With DFT-LDA, we obtain for rhombohedral ordered Sn$_{0.5}$Ge$_{0.25}$Si$_{0.25}$ [R3m] a cell volume per atom of 26.6 Å³ per atom. With rMS-RPBEl, we obtain for rhombohedral K$_{3}$YI$_{6}$ [R$\bar{3}$] a cell volume per atom of 54.1 Å³ per atom. Calculations on Ca4O3F2 [C2/m] with GGA-PBEsol yield a cell volume per atom of 15.0 Å³ per atom. Calculations on monoclinic Pd$_{6}$AgAu$_{3}$Sn$_{2}$ [Cm] with r²SCAN yield a cell volume per atom of 16.6 Å³ per atom. With GGA-PBEsol, we obtain for cubic Cu$_{3}$Pt [Pm$\bar{3}$m] a cell volume per atom of 12.3 Å³ per atom. With r²SCAN, we obtain for cubic YScF$_{6}$ [Fm$\bar{3}$m] a cell volume per atom of 18.4 Å³ per atom. Calculations on trigonal Pb$_{2}$HgSSe$_{2}$ [P3m1] with HSE yield a cell volume per atom of 34.7 Å³ per atom. With SOGGA11, we obtain for V2CSn MAX phase [P63/mmc] a cell volume per atom of 14.2 Å³ per atom. With PET-OMAD-S (machine-learned potential), we obtain for monoclinic Al$_{2}$GaB$_{2}$P$_{5}$ [Cm] (+3% uniaxial strain along [010]) a cell volume per atom of 16.6 Å³ per atom. Calculations on hexagonal Ti$_{4}$AsN$_{2}$S [P$\bar{6}$m2] with MACE-MPA-0 (machine-learned potential) yield a cell volume per atom of 12.5 Å³ per atom. With MACE-MPA-0 (machine-learned potential), we obtain for monoclinic Zr$_{6}$ScGa$_{2}$P$_{3}$ [C2/m] a cell volume per atom of 20.0 Å³ per atom. Calculations on rhombohedral ordered In$_{0.4}$Al$_{0.6}$N [R$\bar{3}$m] (at 2.5 GPa) with PET-OMat-S (machine-learned potential) yield a cell volume per atom of 10.1 Å³ per atom. With TPSS, we obtain for tetragonal CdSiN$_{2}$ [I$\bar{4}$2d] a cell volume per atom of 12.0 Å³ per atom. Calculations on orthorhombic BaMg$_{2}$O$_{3}$ [Immm] (-0.8% biaxial strain in the (100) plane) with PET-OMat-S (machine-learned potential) yield a cell volume per atom of 13.6 Å³ per atom. With GGA-PBEsol, we obtain for monoclinic ordered In$_{0.25}$Ga$_{0.5}$Al$_{0.25}$As [Cm] a cell volume per atom of 24.0 Å³ per atom. Calculations on Zn3TeS2 [I212121] (+1% biaxial strain in the (001) plane) with GGA-PBEsol yield a cell volume per atom of 19.9 Å³ per atom. Calculations on orthorhombic gallium orthotantalate (GaTaO$_{4}$) [Cmmm] (+3% uniaxial strain along [010]) with r²SCAN yield a cell volume per atom of 11.2 Å³ per atom. With r2SCAN+SOC, we obtain for KAgAsCl6 [C2] a cell volume per atom of 29.3 Å³ per atom. Calculations on tetragonal ordered PbSe$_{0.5}$Te$_{0.5}$ [P4/nmm] (+2.4% biaxial strain in the (001) plane) with DFT-LDA yield a cell volume per atom of 31.7 Å³ per atom. Calculations on tetragonal Pd$_{3}$NiSi$_{2}$ [P$\bar{4}$m2] with r2SCAN+rVV10 yield a cell volume per atom of 14.5 Å³ per atom. Calculations on tetragonal magnesium telluride (MgTe) [P4$_{2}$/mnm] with DFT-LDA yield a cell volume per atom of 33.9 Å³ per atom. In experiments on MgTe (P63mc), the volume is 32.42 Å³/atom (diffraction). With r²SCAN, we obtain for monoclinic MgPbSn$_{4}$S$_{6}$ [P2/m] a cell volume per atom of 24.1 Å³ per atom. Calculations on monoclinic Ga$_{4}$AlInAs$_{2}$Sb$_{4}$ [C2] with r2SCAN+rVV10+SOC yield a cell volume per atom of 27.4 Å³ per atom. Calculations on orthorhombic HfTi$_{2}$SiO$_{8}$ [Cmm2] (at 3 GPa) with MACE-MPA-0 (machine-learned potential) yield a cell volume per atom of 10.3 Å³ per atom.